Simulation summary

r²SCAN run on ordered Na0.5Li0.5MgF3 (#38) finished: lattice constant a = 7.252 Å, lattice constant b = 2.940 Å, lattice constant c = 9.606 Å, density = 3.122 g/cm³, mean distance to the nearest neighbour = 1.999 Å, shortest distance from Na to its first shell of neighbours = 2.239 Å
PBEsol run on In2Ga2N3As (Pmm2), +1% biaxial strain in the (100) plane finished: lattice constant a = 3.530 Å, lattice constant b = 7.140 Å, lattice constant c = 5.067 Å, density = 6.319 g/cm³, mean distance to the nearest neighbour = 2.119 Å, shortest distance from N to its first shell of neighbours = 2.043 Å
rev-vdW-DF2 run on PbBr2 (Cmce), +0.5% biaxial strain in the (001) plane finished: lattice constant a = 4.482 Å, lattice constant b = 7.559 Å, lattice constant c = 12.87 Å, density = 5.591 g/cm³, mean distance to the nearest neighbour = 3.053 Å, shortest distance from Br to its first shell of neighbours = 3.053 Å; vs observed: unstrained PbBr2 (Pnma): density 6.66 g/cm³ (298 K)
PBE+U run on TlFeNbO4 (P4322) finished: lattice constant a = 6.746 Å, lattice constant c = 9.237 Å
PBE run on holmium nickel germanide (HoNiGe) (#62) finished: lattice constant a = 6.883 Å, lattice constant b = 4.223 Å, lattice constant c = 7.244 Å
PBEsol run on silver lithium oxide (AgLiO) (#123), external pressure of 2.5 GPa finished: lattice constant a = 2.878 Å, lattice constant c = 4.117 Å, density = 6.369 g/cm³, mean distance to the nearest neighbour = 2.043 Å, mean distance from the Li site to its 4 nearest neighbours = 2.035 Å
PBE run on Sm2Fe12P7 (P-6) finished: lattice constant a = 8.997 Å, lattice constant c = 3.669 Å
r²SCAN run on ordered W0.375Mo0.625N (#187), external pressure of 4 GPa finished: lattice constant a = 2.836 Å, lattice constant c = 22.92 Å, density = 11.89 g/cm³, mean distance to the nearest neighbour = 2.152 Å, shortest distance from W to its first shell of neighbours = 2.134 Å, longest distance from W to its first shell of neighbours = 2.250 Å
PBEsol run on ordered Cs0.5Rb1.5Se3 (#8), -3% isotropic strain within the (001) plane finished: lattice constant a = 10.70 Å, lattice constant b = 7.465 Å, lattice constant c = 8.048 Å, density = 4.460 g/cm³, mean distance to the nearest neighbour = 2.799 Å, shortest distance from Rb to its first shell of neighbours = 3.319 Å
PBE+U run on vanadium silver zinc oxide (V3Ag4ZnO8) (#12) finished: lattice constant a = 10.63 Å, lattice constant b = 6.214 Å, lattice constant c = 7.162 Å, β of the conventional cell = 119.1 °
PBE+D3(BJ) run on Pt3S2Se4 (#12), -2.4% isotropic strain within the (001) plane finished: lattice constant a = 6.263 Å, lattice constant b = 10.85 Å, lattice constant c = 5.030 Å, density = 9.380 g/cm³, mean distance to the nearest neighbour = 2.439 Å, shortest distance from S to its first shell of neighbours = 2.391 Å
LDA run on Ag-Cu-Sn compound Ag3Cu3Sn2 (#6), under uniaxial strain of -1.5% in the [010] direction finished: lattice constant a = 5.001 Å, lattice constant b = 4.400 Å, lattice constant c = 5.648 Å, density = 10.05 g/cm³, mean distance to the nearest neighbour = 2.698 Å, shortest distance from Sn to its first shell of neighbours = 2.696 Å
r²SCAN run on palladium silicide (Pd2Si) (#194), external pressure of 3 GPa finished: lattice constant a = 4.152 Å, lattice constant c = 5.595 Å, density = 9.578 g/cm³, mean distance to the nearest neighbour = 2.523 Å, shortest distance from Pd to its first shell of neighbours = 2.397 Å, longest distance from Pd to its first shell of neighbours = 2.797 Å; vs observed: Pd2Si (P-62m) at ambient pressure: density 9.6 g/cm³
PBEsol run on PbSiGe2 (#25) finished: lattice constant a = 4.145 Å, lattice constant b = 4.188 Å, lattice constant c = 5.989 Å, density = 6.079 g/cm³, mean distance to the nearest neighbour = 2.514 Å, shortest distance from Pb to its first shell of neighbours = 2.639 Å
PBE+D3(BJ) run on CuGaO2 (P3m1) finished: lattice constant a = 3.212 Å, lattice constant c = 15.75 Å, density = 5.850 g/cm³, mean distance to the nearest neighbour = 1.923 Å, shortest distance from Cu to another atom = 1.855 Å; vs observed: CuGaO2 (R-3m): density 6.034 g/cm³ (X-ray)
PBE run on Mn2LiN2F2 (#8), -0.5% isotropic strain within the (001) plane (remark: not the ground state) finished: lattice constant a = 9.743 Å, lattice constant b = 6.152 Å, lattice constant c = 6.619 Å, density = 3.754 g/cm³, mean distance to the nearest neighbour = 1.880 Å, shortest distance from N to its first shell of neighbours = 1.780 Å
PBE run on mercury bismuth chloride (Hg2BiCl) (#160) finished: lattice constant a = 4.969 Å, lattice constant c = 21.46 Å, density = 7.008 g/cm³, mean distance to the nearest neighbour = 2.889 Å
PBEsol run on GaScN2 (R-3m) finished: lattice constant a = 3.109 Å, lattice constant c = 14.77 Å, density = 5.750 g/cm³, mean distance to the nearest neighbour = 2.163 Å
PBE run on GeSi5 (#156), under uniaxial strain of +2% in the [0001] direction finished: lattice constant a = 3.886 Å, lattice constant c = 19.44 Å, density = 2.782 g/cm³, mean distance to the nearest neighbour = 2.389 Å, shortest distance from Si to its first shell of neighbours = 2.384 Å, longest distance from Si to its first shell of neighbours = 2.456 Å
PBE+U run on europium silver germanide (Eu2AgGe3) (#70) finished: lattice constant a = 8.764 Å, lattice constant b = 15.21 Å, lattice constant c = 18.12 Å; vs observed: a = 8.707, b = 15.011, c = 17.761 Å (single crystal, single-crystal X-ray diffraction, on the paper's own axes)
PBEsol run on cadmium telluride (CdTe) finished: lattice constant a = 6.502 Å, density = 5.800 g/cm³, mean distance to the nearest neighbour = 2.815 Å; vs observed: a = 6.482 Å (zinc blende), density 5.85 g/cm³ (polycrystal, hot-pressed)
PBEsol run on ordered TiSi0.5Ge0.5 (#12), -1.2% isotropic strain within the (001) plane finished: lattice constant a = 8.285 Å, lattice constant b = 3.584 Å, lattice constant c = 4.419 Å, density = 5.514 g/cm³, mean distance to the nearest neighbour = 2.586 Å, shortest distance from Si to its first shell of neighbours = 2.576 Å
r²SCAN+D3(BJ) run on ordered WS0.5Se1.5 (#12) finished: lattice constant a = 26.43 Å, lattice constant b = 3.266 Å, lattice constant c = 5.652 Å, density = 8.854 g/cm³, mean distance to the nearest neighbour = 2.466 Å, β of the conventional cell = 101.8 °
PBEsol run on ordered W0.5Mo0.5S2, ultrathin sheet, uniaxial strain of +0.5% in the sheet plane, transverse to the shortest primitive vector finished: lattice constant a = 3.143 Å, lattice constant b = 5.680 Å, mean distance to the nearest neighbour = 2.402 Å, height between the outermost atoms = 3.461 Å, shortest distance from Mo to its first shell of neighbours = 2.374 Å, longest distance from Mo to its first shell of neighbours = 2.751 Å